Computed values

the RPA on formation and cohesion (on r2SCAN's orbitals) run on Ba₂SnTe₃ in P-3m1 (remark: from white Sn) finished: formation energy from exact exchange plus RPA correlation (EXX+RPA) = -1.44 eV per atom
the RPA on formation and cohesion (on r2SCAN's orbitals) run on zinc-blende BP in F-43m finished: formation energy from exact exchange plus RPA correlation (EXX+RPA) = -0.52 eV per atom, cohesive energy E_coh from ACFDT-RPA = 4.98 eV per atom; vs measured: formation enthalpy -115 kJ/mol (give or take 0.024, from β-rhombohedral boron and white phosphorus, at 298 K, by fluorine combustion calorimetry), cohesive energy 5.14 eV per atom (with the zero-point energy taken out)
the RPA on formation and cohesion (on r2SCAN's orbitals) run on pyrite-type CoTe₂ (remark: from ferromagnetic hcp Co) finished: formation energy from exact exchange plus RPA correlation (EXX+RPA) = -0.18 eV per atom; vs measured: CoTe2 (Pnnm): formation enthalpy -0.282 eV/atom (measured at 603-723 K, corrected to 298 K with estimated heat capacity change, emf cell)
the RPA on formation and cohesion (on r2SCAN's orbitals) run on SrAgSb in P6₃/mmc finished: formation energy from exact exchange plus RPA correlation (EXX+RPA) = -0.85 eV per atom, cohesive energy E_coh from ACFDT-RPA = 3.19 eV per atom
the RPA on formation and cohesion (on r2SCAN's orbitals) run on Ni₂TiS₄ in Cm (remark: from hcp Ti) finished: formation energy from exact exchange plus RPA correlation (EXX+RPA) = -0.79 eV per atom
the RPA on formation and cohesion (on r2SCAN's orbitals) run on monoclinic LiVO₃ in C2/c finished: formation energy from exact exchange plus RPA correlation (EXX+RPA) = -2.39 eV per atom
the RPA on formation and cohesion (on r2SCAN's orbitals) run on AlPO₄ in I-4 finished: formation energy from exact exchange plus RPA correlation (EXX+RPA) = -2.86 eV per atom, cohesive energy E_coh from ACFDT-RPA = 5.59 eV per atom; vs measured: AlPO4 (phase not stated): formation enthalpy -1733.8 kJ/mol (single crystal, 298 K)
the RPA on formation and cohesion (on r2SCAN's orbitals) run on AlSiCN in P3m1 finished: formation energy from exact exchange plus RPA correlation (EXX+RPA) = -0.94 eV per atom, cohesive energy E_coh from ACFDT-RPA = 5.83 eV per atom
the RPA on formation and cohesion (on r2SCAN's orbitals) run on rhombohedral AlF₃ finished: formation energy from exact exchange plus RPA correlation (EXX+RPA) = -3.85 eV per atom, cohesive energy E_coh from ACFDT-RPA = 5.20 eV per atom; vs measured: formation enthalpy -1510.4 kJ/mol (single crystal, 298.15 K, fluorine combustion calorimetry), cohesive energy 2067.5 kJ/mol, or 5.3571 eV per atom (298.15 K, enthalpy of atomisation at 298 K)
the RPA on formation and cohesion (on r2SCAN's orbitals) run on V₂CrB₆ in P6/mmm finished: formation energy from exact exchange plus RPA correlation (EXX+RPA) = -0.59 eV per atom
the RPA on formation and cohesion (on r2SCAN's orbitals) run on antiperovskite La₃AlN in Pm-3m finished: formation energy from exact exchange plus RPA correlation (EXX+RPA) = -0.76 eV per atom
the RPA on formation and cohesion (on r2SCAN's orbitals) run on SrZrAs₂ in R-3m (remark: from hcp Zr and grey As) finished: formation energy from exact exchange plus RPA correlation (EXX+RPA) = -1.27 eV per atom
the RPA on formation and cohesion (on r2SCAN's orbitals) run on Ti₃W₅Ru₂ in P4/mmm (remark: from hcp Ti) finished: formation energy from exact exchange plus RPA correlation (EXX+RPA) = -0.31 eV per atom
the RPA on formation and cohesion (on r2SCAN's orbitals) run on Be₄SiO₃N₂ in I-4m2 finished: formation energy from exact exchange plus RPA correlation (EXX+RPA) = -2.36 eV per atom, cohesive energy E_coh from ACFDT-RPA = 5.77 eV per atom
the RPA on formation and cohesion (on r2SCAN's orbitals) run on half-Heusler ZrNiSn (remark: from hcp Zr and white Sn) finished: formation energy from exact exchange plus RPA correlation (EXX+RPA) = -0.78 eV per atom
the RPA on formation and cohesion (on r2SCAN's orbitals) run on SrY₂SnTe₂ in P-3m1 (remark: from white Sn) finished: formation energy from exact exchange plus RPA correlation (EXX+RPA) = -1.50 eV per atom
the RPA on formation and cohesion (on r2SCAN's orbitals) run on C₅H₄ in I-42m finished: formation energy from exact exchange plus RPA correlation (EXX+RPA) = -0.09 eV per atom, cohesive energy E_coh from ACFDT-RPA = 5.07 eV per atom
the RPA on formation and cohesion (on r2SCAN's orbitals) run on Si(SeO₃)₂ in P6₃mc finished: formation energy from exact exchange plus RPA correlation (EXX+RPA) = -1.32 eV per atom, cohesive energy E_coh from ACFDT-RPA = 3.98 eV per atom
the RPA on formation and cohesion (on r2SCAN's orbitals) run on sinoite (Si₂ON₂) finished: formation energy from exact exchange plus RPA correlation (EXX+RPA) = -1.77 eV per atom, cohesive energy E_coh from ACFDT-RPA = 5.96 eV per atom; vs measured: formation enthalpy -887.5 kJ/mol (sinoite, 298.15 K)
the RPA on formation and cohesion (on r2SCAN's orbitals) run on Y₂ScH₆ in I4/mmm finished: formation energy from exact exchange plus RPA correlation (EXX+RPA) = -0.71 eV per atom, cohesive energy E_coh from ACFDT-RPA = 3.65 eV per atom
the RPA on formation and cohesion (on r2SCAN's orbitals) run on LiAl₅S₈ in F-43m finished: formation energy from exact exchange plus RPA correlation (EXX+RPA) = -1.41 eV per atom, cohesive energy E_coh from ACFDT-RPA = 4.23 eV per atom
the RPA on formation and cohesion (on r2SCAN's orbitals) run on SrZr2As3 in P-3m1 (remark: from hcp Zr) finished: formation energy from exact exchange plus RPA correlation (EXX+RPA) = -1.25 eV per atom
the RPA on formation and cohesion (on r2SCAN's orbitals) run on antifluorite Ca₂Sn (remark: from white Sn) finished: formation energy from exact exchange plus RPA correlation (EXX+RPA) = -0.71 eV per atom
the RPA on formation and cohesion (on r2SCAN's orbitals) run on Li₃CoFeS₄ in P1 (remark: from ferromagnetic hcp Co) finished: formation energy from exact exchange plus RPA correlation (EXX+RPA) = -0.95 eV per atom